Computed values

When SnGe [F-43m] is calculated with MS2, the density of states within about 0.4 eV of the Fermi level is 0.043 states/eV per atom. When magnesium silver antimonide [F-43m] is calculated with r2SCAN, the density of states within about 0.4 eV of the Fermi level is 0.113 states/eV per atom. When the hafnium aluminum boride HfAlB4 [Pmmm] is calculated with LDA, the density of states within about 0.4 eV of the Fermi level is 0.133 states/eV per atom and the energy of mixing from HfB2 and AlB2 in the P6/mmm structure is 83.06 meV/atom. When Rh3Pt [Pm-3m] is calculated with LDA, the density of states within about 0.4 eV of the Fermi level is 1.482 states/eV per atom. We ran LDA on fluorite-type niobium dihydride [Fm-3m] and found that its density of states within about 0.4 eV of the Fermi level is 0.337 states/eV per atom. When Mg3PbS4 [Pm-3m] is calculated with PBE, the density of states within about 0.4 eV of the Fermi level is 0.036 states/eV per atom. When intermetallic CdPb [P4/mmm] is calculated with PBEsol, the density of states within about 0.4 eV of the Fermi level is 0.401 states/eV per atom, the shear modulus (Hill average) is 9.27 GPa, the Young's modulus (Hill average) is 26.22 GPa, the highest zone-centre vibration of the computed cell is 99.19 cm⁻¹, the Poisson's ratio (Hill average) is 0.414 and the longitudinal speed of sound in a polycrystal is 2.491 km/s. When the zirconium scandium nitride ZrScN2 [P4/mmm] is calculated with PBEsol, the density of states within about 0.4 eV of the Fermi level is 0.213 states/eV per atom, the shear modulus (Hill average) is 178.8 GPa, the Young's modulus (Hill average) is 431.5 GPa, the highest zone-centre vibration of the computed cell is 509.5 cm⁻¹, the Poisson's ratio (Hill average) is 0.207 and the longitudinal speed of sound in a polycrystal is 9.022 km/s. We ran rSCAN on cubic tantalum monocarbide (remark: doubtful) and found that its density of states within about 0.4 eV of the Fermi level is 0.287 states/eV per atom. When TaV [Pm-3m] is calculated with PBE, the density of states within about 0.4 eV of the Fermi level is 1.573 states/eV per atom and the energy of mixing from V and Ta in the Im-3m structure is 20.68 meV/atom. When LuTi3N4 [Pm-3m] is calculated with LAK, the density of states within about 0.4 eV of the Fermi level is 0.374 states/eV per atom. We ran TPSS on AlB2-type ZrB2 [P6/mmm] and found that its density of states within about 0.4 eV of the Fermi level is 0.092 states/eV per atom. When Al [Fm-3m] is calculated with PBEsol (remark: doubtful), the density of states within about 0.4 eV of the Fermi level is 0.373 states/eV per atom, the shear modulus (Hill average) is 30.48 GPa, the Young's modulus (Hill average) is 81.32 GPa, the elastic constant C11 is 108.0 GPa, the elastic constant C12 is 68.45 GPa and the Poisson's ratio (Hill average) is 0.334. When it is measured, the shear modulus is 25.5 GPa (fcc), the Young's modulus is 70 GPa (bulk), the C11 is 108 GPa (fcc), the C12 is 61 GPa (fcc, single crystal) and the Poisson's ratio is 0.345 (fcc). When Al2Mo [P4/mmm] is calculated with PBEsol, the density of states within about 0.4 eV of the Fermi level is 0.455 states/eV per atom, the shear modulus (Hill average) is 57.03 GPa, the Young's modulus (Hill average) is 147.4 GPa, the highest zone-centre vibration of the computed cell is 409.8 cm⁻¹, the Poisson's ratio (Hill average) is 0.292 and the longitudinal speed of sound in a polycrystal is 6.620 km/s. We ran PBE on intermetallic SrCa [P4/mmm] (remark: doubtful: the average over energy may be far from the value at the Fermi level itself, and can even change the other way) and found that its density of states within about 0.4 eV of the Fermi level is 1.250 states/eV per atom. When intermetallic AlPb3 [Pm-3m] is calculated with rSCAN (remark: doubtful), the density of states within about 0.4 eV of the Fermi level is 0.552 states/eV per atom. When Mg7Zn [P-6m2] is calculated with LAK, the density of states within about 0.4 eV of the Fermi level is 0.321 states/eV per atom. We ran PBEsol on fcc barium metal and found that its density of states within about 0.4 eV of the Fermi level is 1.683 states/eV per atom. We ran PBEsol on intermetallic Pt3Ga [I4/mcm] and found that its density of states within about 0.4 eV of the Fermi level is 0.531 states/eV per atom. When Sc4SeS3 [Pm-3m] is calculated with optB88-vdW, the density of states within about 0.4 eV of the Fermi level is 0.521 states/eV per atom. When L10 titanium aluminide (superlattice with a 1 + 1 repeat) is calculated with PBEsol, the density of states within about 0.4 eV of the Fermi level is 0.876 states/eV per atom, the Drude plasma energy (mean over directions) is 4.936 eV, the Drude plasma energy (in the basal plane) is 5.100 eV, the Drude plasma energy (along c) is 4.590 eV, the resistivity times mean free path, ρλ (mean over directions) is 8.595 10⁻¹⁶ Ω m² and the resistivity times mean free path, ρλ (in the basal plane) is 8.025 10⁻¹⁶ Ω m². When RuSiO4 [I41md] is calculated with r2SCAN+rVV10, the density of states within about 0.4 eV of the Fermi level is 0.300 states/eV per atom. When B2 WMo [Pm-3m] is calculated with rev-vdW-DF2, the density of states within about 0.4 eV of the Fermi level is 0.541 states/eV per atom and the energy of mixing from Mo and W in the Im-3m structure is 0.244 meV/atom. When intermetallic AlRh [R-3m] is calculated with PBEsol, the density of states within about 0.4 eV of the Fermi level is 0.345 states/eV per atom, the shear modulus (Hill average) is 108.1 GPa, the Young's modulus (Hill average) is 277.4 GPa, the highest zone-centre vibration of the computed cell is 323.2 cm⁻¹, the Poisson's ratio (Hill average) is 0.283 and the longitudinal speed of sound in a polycrystal is 6.596 km/s. When aluminum diboride [P6/mmm] is calculated with optB88-vdW, the density of states within about 0.4 eV of the Fermi level is 0.128 states/eV per atom. We ran PBEsol on hafnium [Fm-3m] and found that its density of states within about 0.4 eV of the Fermi level is 1.397 states/eV per atom. When PdRh3 [Pm-3m] is calculated with LDA, the density of states within about 0.4 eV of the Fermi level is 1.653 states/eV per atom. When NaCl-type yttrium monosulfide is calculated with PBE, the density of states within about 0.4 eV of the Fermi level is 0.417 states/eV per atom. We ran PBEsol on bcc tungsten and found that its density of states within about 0.4 eV of the Fermi level is 0.479 states/eV per atom, its shear modulus (Hill average) is 156.9 GPa, its Young's modulus (Hill average) is 405.6 GPa, its elastic constant C11 is 547.6 GPa, its elastic constant C12 is 215.7 GPa and its elastic constant C44 is 151.1 GPa. When W (Im-3m) is measured, the shear modulus is 150 GPa (soft), the Young's modulus is 410 GPa (wire), the C11 is 501 GPa (bcc), the C12 is 198 GPa (cubic, single crystal, 293 K) and the C44 is 151.4 GPa (single crystal). We ran PBE on B2 ScCu [Pm-3m] and found that its density of states within about 0.4 eV of the Fermi level is 0.794 states/eV per atom. We ran PW91 on hcp lithium metal and found that its density of states within about 0.4 eV of the Fermi level is 0.469 states/eV per atom, its Drude plasma energy (mean over directions) is 6.488 eV, its Drude plasma energy (in the basal plane) is 6.391 eV, its Drude plasma energy (along c) is 6.677 eV, its resistivity times mean free path, ρλ (mean over directions) is 9.699 10⁻¹⁶ Ω m² and its resistivity times mean free path, ρλ (in the basal plane) is 9.896 10⁻¹⁶ Ω m². Measurements on Li (Im-3m) find a plasma energy of 6.4 eV (Drude fit to optical data). We ran PBEsol on L12 Cu3Al and found that its density of states within about 0.4 eV of the Fermi level is 0.298 states/eV per atom, its shear modulus (Hill average) is 52.81 GPa, its Young's modulus (Hill average) is 141.8 GPa, its highest zone-centre vibration of the computed cell is 302.5 cm⁻¹, its energy of mixing from Cu and Al in the Fm-3m structure is -190.0 meV/atom and its Poisson's ratio (Hill average) is 0.342. Experiment gives Cu3Al (bcc, Im-3m) a Young's modulus of 81.4 GPa (polycrystal, 873 K).